| Formula | Space group | System | Method | Remark | Result | experiment |
|---|---|---|---|---|---|---|
| Cu2GaAl2 | P-3m1 | - | DFT-HSE06 | - | lowest ω_opt(Γ) (< 0 if imaginary) 109.0 cm-1 | - |
| La2GaCoO6 | R-3 | - | DFT-HSE06 | - | computed minimum direct energy gap 3.722 eV | - |
| NbVMo2 | P4/mmm | - | MACE-MPA-0 (machine-learned potential) | - | lowest ω_opt(Γ) (< 0 if imaginary) 166.2 cm-1 | - |
| KNa2AsO4 | I-42m | - | HLE17 | - | electron effective mass 0.63 m₀ | - |
| ZnSnSeO6 | P312 | - | v2-sregTM | - | computed energy band gap 1.3 eV | - |
| distrontium cuprate (Sr2CuO3) | Immm | [001] axis strained uniaxially by +2% | MS1 | - | mean atomic volume 15 Å3/atom | unstrained Sr2CuO3 (Immm): volume 14.54 Å³/atom (diffraction) |
| Ba2Co3IrCu2 | Pm | - | DFT-HSE06 | - | total magnetic moment per atom 0.8 μB per atom | - |
| NaICl2 | C2/c | +2% biaxial strain in (001), no Poisson relaxation | MACE-MPA-0 (machine-learned potential) | without LO-TO splitting | top zone-centre optical mode 268 cm-1 | - |
| WC-type tantalum carbide | - | - | DFT-PBEsol | - | computed energy band gap 0.0 eV | - |
| AuCrS2 | R-3m | (10-10) biaxial strain, ε = -1% | DFT-HSE06 | - | mean atomic volume 19 Å3/atom | unstrained AuCrS2 (R3m): volume 18.78 Å³/atom (diffraction) |
| SrPb2Te3 | Immm | - | mTASK | - | computed energy band gap 2.2 eV | - |
| In3GaP3As | Pm | (001) biaxial strain, ε = -0.75% | DFT-HSE06 | - | mean atomic volume 25 Å3/atom | - |